| crystal | symmetry | case | functional | average volume per atom [Å³ per atom] | measured |
|---|---|---|---|---|---|
| Ni2AsSb | P-6m2 | pressurized to 2 GPa | SevenNet-l3i5 (machine-learned potential) | 15.9 | - |
| Al4CdMgO8 | F-43m | - | MACE-MPA-0 (machine-learned potential) | 10.3 | - |
| Sn3Ag12Sb | Pmm2 | - | PBEsol | 18.3 | - |
| AuAlSb4O12 | P2/m | +0.8% biaxial strain in the (010) plane | PBE | 12.6 | - |
| Pb3Si | R3m | - | r2SCAN | 35.9 | - |
| TiHfPbCaO6 | Pm | pressurized to 12 GPa | MACE-MPA-0 (machine-learned potential) | 12.4 | - |
| Pb3Hf2SnO9 | P3m1 | - | PBEsol | 14.0 | - |
| BPO4 | P3121 | pressurized to 15 GPa | PBEsol | 8.5 | BPO4 (P3121) at ambient pressure: volume = 9.48 Å³/atom (diffraction) |
| Zn3CdS2Te2 | P-4m2 | biaxial ε∥ = -0.8%, (001) plane | LDA | 24.2 | - |
| Ti | Fm-3m | - | PBEsol | 16.7 | Ti (P63/mmc): volume = 17.66 Å³/atom (diffraction) |
| Ni3IrGe2Si2 | Pm | - | MACE-MPA-0 (machine-learned potential) | 13.5 | - |
| ZrTiSr2O6 | P4/mmm | pressurized to 6 GPa | PBEsol | 12.5 | - |
| Zr4CAs4 | I4/mmm | biaxial ε∥ = +4.5%, (001) plane | PBEsol | 26.6 | - |
| BaSi2 | P6/mmm | - | r2SCAN | 25.4 | volume = 26.87 Å³/atom (diffraction) |
| purple plague (Al2Au) | Fm-3m | pressurized to 8 GPa | PET-OMat-S (machine-learned potential) | 17.3 | Al2Au (Fm-3m) at ambient pressure: volume = 18.00 Å³/atom (diffraction) |
| GeSi3C | R3m | - | rev-vdW-DF2 | 17.0 | - |
| KC | Immm | - | PBEsol | 25.2 | KC (C2/m): volume = 32.07 Å³/atom (diffraction) |
| Zn3PSb | Pmm2 | +2.4% biaxial strain in the (001) plane | LDA | 20.5 | - |
| In4SiO8 | C2/m | at 1.5 GPa | PBEsol | 12.6 | - |
| BiAuNCl | R3m | - | rev-vdW-DF2 | 19.8 | - |
| GaFeCs2S4 | C2 | biaxial ε∥ = -3%, (001) plane | SevenNet-l3i5 (machine-learned potential) | 30.7 | - |
| Ru | Fm-3m | - | PBEsol | 13.3 | Ru (P63/mmc): volume = 13.57 Å³/atom (diffraction) |
| Sn2CSe6 | C222 | pressurized to 3 GPa | PET-OMat-S+D3(BJ) (machine-learned potential) | 30.2 | - |
| TiO2 | P6222 | pressurized to 6 GPa | LDA | 17.7 | TiO2 (P42/mnm) at ambient pressure: volume = 10.39 Å³/atom (300 K, diffraction) |
| In7P5As2 | R3m | - | PBE | 27.8 | - |
| 2H-SnS2 | - | biaxial ε∥ = -2.4%, (0001) plane | PET-OMat-S+D3(BJ) (machine-learned potential) | 22.3 | - |
| La2SSe2 | P-6m2 | biaxial ε∥ = -1.2%, (10-10) plane | PET-MAD-S 1.6+D3(BJ) (machine-learned potential) | 33.9 | - |
| rock-salt PbTe | Fm-3m | uniaxial [001] strain of -2.4% | r2SCAN | 34.0 | unstrained PbTe (Fm-3m): volume = 33.60 Å³/atom (diffraction) |
| LiGaGe-type ZnLiSb | - | pressurized to 3 GPa | MACE-MPA-0 (machine-learned potential) | 19.5 | - |
| ZrTa6C7 | R-3m | at 8 GPa | PET-OMAD-S (machine-learned potential) | 10.9 | - |
| PtPdTe2 | P-3m1 | pressurized to 3 GPa | revPBE | 22.5 | - |
| Sn2CuAu | Pnnm | uniaxial [001] strain of +1% | LDA | 20.0 | - |